Calculated properties

At the PBE level, GeSiCSn in R3m shows a cell parameter a of 3.769 Å and a unit-cell parameter c of 18.56 Å.
According to vdW-DF-C09, the (001) surface of NaLuO2 in I41/amd (5.0 Å film) (remark: doubtful: it includes the strain energy of another functional's geometry) has a surface energy of 1.16 J/m2.
According to PBEsol, the (100) surface of NaZnSb in P4/nmm (6.6 Å film) has a surface energy of 0.45 J/m2.
According to PBE, O substituting for C in Nb4C2PS in P-6m2 (under +2.4% of biaxial strain in the (0001) plane, 1 in 8) has a ΔE$_{sub}$ of -0.98 eV.
At the r²SCAN0 level, a sheet of CdCl2-type NiCl2 in R-3m (1 layer) shows a conduction band minimum below the vacuum level of 3.04 eV.
At the PET-MAD-S 1.6 (machine-learned potential) level, TaNb$_5$P$_6$ in Imm2 shows an atomic volume of 15.9 Å³/atom.
According to LDA, the (10-10) surface of NbSiC2 in P63mc (8.2 Å film) has a surface energy of 1.82 J/m2.
At the PBEsol level, a (11-20)-oriented CuPt-ordered GaAlAs$_2$ surface (4.0 Å film) shows a calculated band-gap energy of 1.67 eV.
At the PBE+rVV10L level, B substituting for Si (site 2 of 9) in GeSi3 in Cm (5.56% B) shows a calculated widest band gap in the vicinity of the Fermi level of 0.241 eV and a calculated energy separation between the highest filled and lowest empty states of 0.000 eV.
At the PBEsol level, a (010)-oriented Ga-I surface (15.3 Å film) shows a D(E) averaged from about 0.2 eV below to about 0.2 eV above E$_F$ of 0.468 states/eV per atom.
According to PBE, Lu$_4$P$_2$S$_3$ in P-6m2 has a calculated energy separation between the highest filled and lowest empty states of 0.000 eV.
As measured, LuS (Fm-3m) has a formation enthalpy of -416.6 kJ/mol (powder, 298 K, Knudsen effusion mass spectrometry with Gibbs-Duhem integration). At the MACE-MPA-0 (machine-learned potential) level, rock-salt LuS in Fm-3m shows a formation energy per atom of -1.88 eV per atom.
According to rev-vdW-DF2, a 2D sheet of CuSnO$_2$ in P4mm (2 layers) (remark: doubtful) has a work function Φ of 5.27 eV.
According to PBEsol, a (11-20)-oriented SrAl$_2$Si$_2$ surface in P-3m1 (4.2 Å film) has a mean nearest-neighbor separation of 2.587 Å, a geometric slab thickness excluding atomic radii of 2.376 Å and a minimum nearest-neighbour distance of 2.449 Å.
At the PBE level, Ru substituting for Co in TiCoSi in P-62m (16.7% Ru) (remark: doubtful) shows a total magnetization of the cell of 0.318 μ_B.
According to vdW-DF-C09, a (10-10)-oriented SnC surface in P6$_3$mc (9.2 Å film, hydrogen-capped) has a conduction band minimum below the vacuum level of 2.54 eV.